First-principles data

Pb2TeSe (P4/mmm) by PBEsol → shear modulus (Hill average) 28.04 GPa, Young's modulus (Hill average) 70.78 GPa, highest zone-centre vibration of the computed cell 101.8 cm⁻¹, Poisson's ratio (Hill average) 0.262, longitudinal speed of sound in a polycrystal 3.227 km/s, transverse speed of sound in a polycrystal 1.832 km/s
TiVC2 (P4/mmm) by PET-OMAD-S (machine-learned potential) → shear modulus (Hill average) 171.1 GPa, Young's modulus (Hill average) 419.1 GPa, elastic constant C11 478.8 GPa, elastic constant C12 176.4 GPa, elastic constant C13 102.3 GPa, elastic constant C33 561.9 GPa
In2BP3 (I-4m2) by PBEsol → shear modulus (Hill average) 40.12 GPa, Young's modulus (Hill average) 104.1 GPa, elastic constant C11 141.7 GPa, elastic constant C12 39.39 GPa, elastic constant C13 65.23 GPa
Ta (Im-3m) by PET-OMAD-S (machine-learned potential) → shear modulus (Hill average) 25.75 GPa, Young's modulus (Hill average) 73.69 GPa, elastic constant C11 205.3 GPa, elastic constant C12 163.4 GPa, elastic constant C44 29.54 GPa, highest zone-centre vibration of the computed cell 167.2 cm⁻¹ [experimental value: shear modulus 69.2 GPa (bcc, polycrystal, 298 K), Young's modulus 185.7 GPa (bcc, polycrystal, 298 K), C11 266.8 GPa (bcc, single crystal, 300 K), C12 156 GPa (bcc), C44 82.5 GPa (single crystal)]
matlockite-type PbFI by PET-OMAD-S (machine-learned potential) → shear modulus (Hill average) 8.21 GPa, Young's modulus (Hill average) 20.73 GPa, elastic constant C11 49.69 GPa, elastic constant C12 14.32 GPa, elastic constant C13 6.08 GPa, elastic constant C33 11.86 GPa
rocksalt CsCl by PBEsol → shear modulus (Hill average) 6.78 GPa, Young's modulus (Hill average) 17.68 GPa, elastic constant C11 34.84 GPa, elastic constant C12 5.11 GPa, elastic constant C44 3.76 GPa, highest zone-centre vibration of the computed cell 109.0 cm⁻¹ [experimental value: CsCl (CsCl type, Pm-3m): shear modulus 10.03 GPa (298 K, Hill average from single-crystal constants, ultrasonic pulse); CsCl (Pm-3m): Young's modulus 25 GPa]
Cd4SeS3 (Cm) by PBEsol → shear modulus (Hill average) 16.44 GPa, Young's modulus (Hill average) 45.11 GPa, highest zone-centre vibration of the computed cell 288.4 cm⁻¹, energy of mixing from CdSe and CdS in the P63mc structure 5.143 meV/atom, Poisson's ratio (Hill average) 0.372, longitudinal speed of sound in a polycrystal 3.996 km/s
hexagonal OsB2 by PET-OMAD-S (machine-learned potential) → shear modulus (Hill average) 170.6 GPa, Young's modulus (Hill average) 431.3 GPa, elastic constant C11 434.6 GPa, elastic constant C12 165.8 GPa, elastic constant C13 218.7 GPa, elastic constant C33 791.6 GPa [experimental value: OsB2 (Pmmn): Young's modulus 410 GPa]
ScAlN2 (R-3m) by PET-OMAD-S (machine-learned potential) → shear modulus (Hill average) 147.5 GPa, Young's modulus (Hill average) 363.4 GPa, elastic constant C11 449.0 GPa, elastic constant C12 127.2 GPa, elastic constant C13 97.33 GPa, elastic constant C33 488.4 GPa
B2NP (Cm) by PBE+D3(BJ) → shear modulus (Hill average) 111.2 GPa, Young's modulus (Hill average) 279.6 GPa, Poisson's ratio (Hill average) 0.257, longitudinal speed of sound in a polycrystal 10.83 km/s, transverse speed of sound in a polycrystal 6.200 km/s, elastic Debye temperature 966.5 K
AgAl (I41/amd) by PET-OMAD-S (machine-learned potential) → shear modulus (Hill average) 20.44 GPa, Young's modulus (Hill average) 57.37 GPa, elastic constant C11 142.4 GPa, elastic constant C12 89.24 GPa, elastic constant C13 62.39 GPa, elastic constant C33 177.3 GPa
bromellite (BeO), at a pressure of 12 GPa by PET-OMAD-S (machine-learned potential) → shear modulus (Hill average) 154.2 GPa, Young's modulus (Hill average) 386.4 GPa, elastic constant C11 482.0 GPa, elastic constant C12 174.0 GPa, elastic constant C13 117.9 GPa, elastic constant C33 565.0 GPa [experimental value: BeO (P63mc) at ambient pressure: shear modulus 161.8 GPa (polycrystal, 298 K), Young's modulus 386 GPa (298 K), C12 126.5 GPa (single crystal, 300 K); BeO (bromellite, P63mc) at ambient pressure: C11 461 GPa, C33 494 GPa (298 K); BeO (hexagonal, P63mc) at ambient pressure: C13 88.48 GPa (single crystal, 298 K)]
rhombohedral KNbO3 (R3m) by PBEsol → shear modulus (Hill average) 46.17 GPa, Young's modulus (Hill average) 124.3 GPa, highest zone-centre vibration of the computed cell 891.0 cm⁻¹, Poisson's ratio (Hill average) 0.346, longitudinal speed of sound in a polycrystal 6.485 km/s, transverse speed of sound in a polycrystal 3.146 km/s
Al2ScInN4 (P4mm) by PBEsol → shear modulus (Hill average) 140.8 GPa, Young's modulus (Hill average) 344.4 GPa, elastic constant C11 427.6 GPa, elastic constant C12 59.94 GPa, elastic constant C13 136.2 GPa
cubic BAs by PBEsol → shear modulus (Hill average) 129.0 GPa, Young's modulus (Hill average) 295.8 GPa, elastic constant C11 276.7 GPa, elastic constant C12 70.60 GPa, elastic constant C44 150.0 GPa [experimental value: shear modulus 128 GPa (cubic), Young's modulus 388 GPa (cubic, single crystal), C11 291 GPa (single crystal, 295 K, picosecond interferometry), C12 79.5 GPa (zinc blende, single crystal, from C11 and literature bulk modulus), C44 173 GPa (single crystal, 295 K, picosecond interferometry)]
cubic Laves phase LaIr2 by PET-OMAD-S (machine-learned potential) → shear modulus (Hill average) 55.21 GPa, Young's modulus (Hill average) 149.8 GPa, elastic constant C11 228.7 GPa, elastic constant C12 146.9 GPa, elastic constant C44 67.49 GPa, Poisson's ratio (Hill average) 0.357
Sr2ZnN2 (I4/mmm) by PET-OMAD-S (machine-learned potential) → shear modulus (Hill average) 37.05 GPa, Young's modulus (Hill average) 94.56 GPa, highest zone-centre vibration of the computed cell 664.1 cm⁻¹, Poisson's ratio (Hill average) 0.276, longitudinal speed of sound in a polycrystal 4.987 km/s, transverse speed of sound in a polycrystal 2.773 km/s
BaAuSb (P63/mmc) by PET-OMAD-S (machine-learned potential) → shear modulus (Hill average) 27.41 GPa, Young's modulus (Hill average) 69.25 GPa, elastic constant C11 112.0 GPa, elastic constant C12 44.34 GPa, elastic constant C13 26.40 GPa, elastic constant C33 55.06 GPa
Cs3RbI4 (Pm-3m) by PET-OMAD-S (machine-learned potential) → shear modulus (Hill average) 4.00 GPa, Young's modulus (Hill average) 10.51 GPa, highest zone-centre vibration of the computed cell 65.51 cm⁻¹, energy of mixing from RbI and CsI in the Fm-3m structure 4.889 meV/atom, Poisson's ratio (Hill average) 0.313, longitudinal speed of sound in a polycrystal 1.963 km/s
Al by PET-OMat-S (machine-learned potential) → shear modulus (Hill average) 26.71 GPa, Young's modulus (Hill average) 71.72 GPa, Poisson's ratio (Hill average) 0.343, longitudinal speed of sound in a polycrystal 6.397 km/s, transverse speed of sound in a polycrystal 3.129 km/s, elastic Debye temperature 411.6 K [experimental value: shear modulus 26 GPa (typical value), Young's modulus 70 GPa (thin rod), Poisson's ratio 0.34 (pure, soft), longitudinal speed of sound 6374 m/s (293 K), transverse speed of sound 3111 m/s (293 K), Debye temperature 428 K (referred to 0 K)]
Nb2FeRuSb2 (P-4m2) by PBEsol → shear modulus (Hill average) 77.43 GPa, Young's modulus (Hill average) 203.8 GPa, highest zone-centre vibration of the computed cell 300.6 cm⁻¹, energy of mixing from NbFeSb and NbRuSb in the F-43m structure 15.17 meV/atom, Poisson's ratio (Hill average) 0.316, longitudinal speed of sound in a polycrystal 5.663 km/s
Ga2BAs2Sb (I-4m2) by MACE-MPA-0 (machine-learned potential) → shear modulus (Hill average) 25.71 GPa, Young's modulus (Hill average) 68.07 GPa, elastic constant C11 88.76 GPa, elastic constant C12 35.01 GPa, elastic constant C13 59.87 GPa, elastic constant C33 114.4 GPa
B3 ZnO by PBEsol → shear modulus (Hill average) 38.87 GPa, Young's modulus (Hill average) 107.0 GPa, elastic constant C11 169.6 GPa, elastic constant C12 132.7 GPa, elastic constant C44 63.66 GPa, highest zone-centre vibration of the computed cell 529.1 cm⁻¹ [experimental value: ZnO (P63mc): shear modulus 45.6 GPa (polycrystal, 298 K, density 5700 kg/m3, read from graph); ZnO (wurtzite, P63mc): Young's modulus 124 GPa (Voigt average from measured single-crystal stiffnesses)]
defect chalcopyrite CdGa2Te4 by PBEsol → shear modulus (Hill average) 17.48 GPa, Young's modulus (Hill average) 44.05 GPa, elastic constant C11 44.71 GPa, elastic constant C12 19.04 GPa, elastic constant C13 25.56 GPa, elastic constant C33 47.37 GPa